Calculated properties

NaSrSCl [R3m] by PET-OMat-S (machine-learned potential) → volume 27.0 Å³ per atom
rubidium phosphide RbP3 [I4/mcm] by TM → volume 31.7 Å³ per atom
In4HgSeTe2 [P2/m] by HSE06 → lowest Γ-point phonon frequency excluding acoustic modes (imaginary reported as negative) 24.78 cm^-1
molybdenum tungsten nitride MoW2N6 [C222], at 1.5 GPa by PBEsol (remark: without LO-TO splitting) → highest phonon wavenumber at q = 0 (without LO–TO splitting) 1188 cm^-1
silver gold telluride Ag3AuTe2 [R32] by r2SCAN → lowest Γ-point phonon frequency excluding acoustic modes (imaginary reported as negative) 14.83 cm^-1
Mg-In-Bi compound MgInBi [F-43m] by PBEsol → lowest Γ-point phonon frequency excluding acoustic modes (imaginary reported as negative) 64.35 cm^-1
B5P2AsBi2 [C2], at 5 GPa by GW (G0W0@r2SCAN) → calculated minimum direct band gap 2.114 eV
Ba-Pd-Cu-Ga compound BaPdCuGa [R3m] by PBEsol → DOS within ~0.2 eV of EF 0.617 states/eV per atom, mean Fermi velocity ⟨vF⟩ 4.975 10⁵ m/s
V-Cr-Fe compound V2CrFe [Fm-3m] by PBEsol → lowest Γ-point phonon frequency excluding acoustic modes (imaginary reported as negative) 251.6 cm^-1
BiSb3Se6 [Cm] by SCAN+rVV10 (remark: doubtful: the gap is so narrow that the bands may be inverted) → me* 0.13 m0
Na2CaSnSTe3 [Cm], +3% biaxial strain in the (100) plane, other dimensions held by PBEsol (remark: without LO-TO splitting) → highest phonon wavenumber at q = 0 (without LO–TO splitting) 300 cm^-1
RbVF6 [R-3m] by r2SCAN (remark: without LO-TO splitting) → highest phonon wavenumber at q = 0 (without LO–TO splitting) 671 cm^-1
Pb2Se3S [R-3m] by PET-OMat-S (machine-learned potential) → K0 25 GPa
Cs2SiH6 [Fm-3m] by PBEsol (remark: without LO-TO splitting) → highest phonon wavenumber at q = 0 (without LO–TO splitting) 1745 cm^-1
MgHg4STe4 [I-4m2], at 3 GPa by PBEsol (remark: without LO-TO splitting) → highest phonon wavenumber at q = 0 (without LO–TO splitting) 288 cm^-1
Y3Sc2GaN6 [Cmmm], on the lattice of Y3Sc2InN6 by HSE06 → calculated minimum direct band gap 1.278 eV
orthorhombic PbCl2 by PET-OMAD-S (machine-learned potential) → K0 25 GPa; vs observed: bulk modulus 34 GPa (powder, high-pressure XRD equation of state)
In3GaN3Sb [Pmm2] by MACE-MPA-0 (machine-learned potential) → G_VRH 31.82 GPa, Young's modulus (Voigt–Reuss–Hill average) 84.84 GPa, Poisson's ratio νH in the Hill approximation 0.333, polycrystalline longitudinal sound velocity 4.374 km/s, transverse acoustic velocity vT in polycrystalline form 2.188 km/s, elastic Debye temperature θD 278.6 K
SnPbCl4 [P-1] by PBEsol (remark: without LO-TO splitting) → highest phonon wavenumber at q = 0 (without LO–TO splitting) 206 cm^-1
strontium zirconium manganese oxide Sr2ZrMnO6 [Fm-3m] by DD-PBE0 (remark: not the ground state) → calculated energy gap 3.32 eV
Nb-Al compound Nb2Al [I4/mcm] by r2SCAN → volume 17.4 Å³ per atom
Ba2ZrPbO6 [Fm-3m], -1% uniaxial strain along [111] by PBEsol → volume 15.0 Å³ per atom
sodium gallium arsenide NaGaAs [C2/m], -3% biaxial strain in the (001) plane by BEEF-vdW → volume 23.6 Å³ per atom
LaGaOS2 [Pca2_1] by SevenNet-l3i5 (machine-learned potential) → K0 59 GPa
Ta-Nb-Al compound TaNbAl4 [F-43m] by PBEsol → ρ(300 K) 27.9 μΩ·cm
AlBP2 [P-4m2], at 4 GPa by r2SCAN → relative volume variation -3.157 %
Sc3AsS2 [C2/m] by r2SCAN → DOS within ~0.4 eV of EF 0.440 states/eV per atom
CsK2InCl4 [P2/m] by PBEsol → K0 18 GPa
strontium cadmium fluoride SrCd2F6 [P-31m] by PET-MAD-S 1.6+D3(BJ) (machine-learned potential) → volume 16.5 Å³ per atom
niobium titanium carbide NbTi3C2 [Pm] by HSE06 → volume 13.2 Å³ per atom
chromium tin sulfide CrSnS2 [R-3m] by HSE12s (remark: not the ground state) → DOS within ~0.2 eV of EF 0.126 states/eV per atom, spin polarisation in the vicinity of the Fermi level 0.25 %, largest atomic spin magnetic moment 2.991 μ_B
half-Heusler NbIrGe [F-43m] by LDA → E_f -0.62 eV atom⁻¹